First-principles data

At the PBEsol level, Al2Ir (Fm-3m) shows a volume per atom of 16.7 Å3/atom.

According to MEAM (force field), Co7Mn (Fm-3m) (pressure: 3 GPa) has a volume per atom of 10.9 Å3/atom.

According to PET-OMat-S (machine-learned potential), V2NiCoSb4 (P-31m) has a volume per atom of 18.4 Å3/atom.

According to optB88-vdW, Hf4Se2TeS5 (Cm) has a volume per atom of 24.4 Å3/atom.

At the r2SCAN level, CrCuCl3Br (P1) (remark: not the ground state) shows a volume per atom of 25.5 Å3/atom.

At the AM05 level, ZnCaSr4 (P4/mmm) (-2.4% (001) biaxial strain) shows a volume per atom of 38.1 Å3/atom.

According to PET-OMat-S (machine-learned potential), Sn2AgNi2 (P3m1) has a volume per atom of 17.4 Å3/atom.

According to r2SCAN, InPt6Sb (P4/mmm) has a volume per atom of 16.4 Å3/atom.

According to PBEsol, Al3AgNiPtZr3 (P-62m) has a volume per atom of 17.1 Å3/atom.

At the r2SCAN level, Ni2PtCo3 (P2/m) (uniaxially strained by +1.5% along [010]) shows a volume per atom of 11.8 Å3/atom.

At the r2SCAN level, Al2In3P3As2 (R3m) (pressure: 2 GPa) shows a volume per atom of 23.9 Å3/atom.

At the PET-OMat-S+D3(BJ) (machine-learned potential) level, rhombohedral bismuth selenide (R-3m) (uniaxially strained by +0.5% along [11-20]) shows a volume per atom of 28.4 Å3/atom. In the lab, unstrained Bi2Se3 (R-3m) shows a volume of 28.38 Å³/atom (diffraction).

According to HSE06, HgCdMg2Te4 (I-4) (-3% (001) biaxial strain) has a volume per atom of 33.7 Å3/atom.

According to PET-OMat-S+D3(BJ) (machine-learned potential), C4H5N3O2 (P1) (pressure: 3 GPa) (remark: doubtful: it relaxed to a cell whose proportions differ from the given one's by over 8%) has a volume per atom of 8.2 Å3/atom. Experimentally, C4H5N3O2 (P1) at ambient pressure has a volume of 9.69 Å³/atom (105 K, diffraction).

At the r2SCAN level, beta-GaCo (uniaxially strained by +2.4% along [001]) shows a volume per atom of 11.6 Å3/atom. Measurements on unstrained GaCo (Pm-3m) find a volume of 11.92 Å³/atom (diffraction).

According to r2SCAN, Ta3TiB4 (Pmm2) (uniaxially strained by -2.4% along [001]) has a volume per atom of 10.9 Å3/atom.

According to PET-MAD-S 1.6 (machine-learned potential), C13H11Br2N2Sb (Cm) has a volume per atom of 13.2 Å3/atom. Measurements on it find a volume of 12.23 Å³/atom (120 K, diffraction).

According to PBEsol, BaAlInPo4 (P422) has a volume per atom of 37.4 Å3/atom.

According to r2SCAN, Al3InP2SbAs (Cm) (-2% (100) biaxial strain) has a volume per atom of 23.6 Å3/atom.

At the PET-MAD-S 1.6 (machine-learned potential) level, Bi2BaN2 (I4/mmm) shows a volume per atom of 23.1 Å3/atom.

At the r2SCAN level, Sn2In4FeSc2 (I4/mmm) shows a volume per atom of 22.3 Å3/atom.

At the MACE-MPA-0 (machine-learned potential) level, Ni3Cu (I4/mmm) shows a volume per atom of 11.2 Å3/atom.

According to GFN1-xTB (tight binding), Pt2NbSSe5 (P3m1) (pressure: 3 GPa) has a volume per atom of 16.9 Å3/atom.

According to PET-OMat-S (machine-learned potential), Ga2InBSb4 (R3m) has a volume per atom of 28.5 Å3/atom.

According to HSE06, Cs8SeSTe2 (P2/m) has a volume per atom of 53.8 Å3/atom.

According to r2SCAN, HfMn2TeO8 (Cmmm) (in the ferromagnetic phase) (remark: doubtful: it relaxed to a cell whose proportions differ from the given one's by over 8%) has a volume per atom of 11.5 Å3/atom.

At the r2SCAN level, Al2InScN4 (Cmmm) (pressure: 6 GPa) shows a volume per atom of 10.1 Å3/atom.

According to HSE06, InAuSb (I4mm) has a volume per atom of 23.2 Å3/atom.

According to rVV10, C2H8N4O3 (P21/c) has a volume per atom of 8.5 Å3/atom. Measurements on C2H8N4O3 (P21/c) find a volume of 8.65 Å³/atom (293 K, diffraction).

At the EAM (force field) level, D03 AlCu3 (+0.75% (110) biaxial strain) shows a volume per atom of 11.3 Å3/atom.

According to PBEsol, Pd4TiHf2P4 (Pm) has a volume per atom of 15.7 Å3/atom.

At the BEEF-vdW level, HgPbS2 (P4/mmm) shows a volume per atom of 26.5 Å3/atom.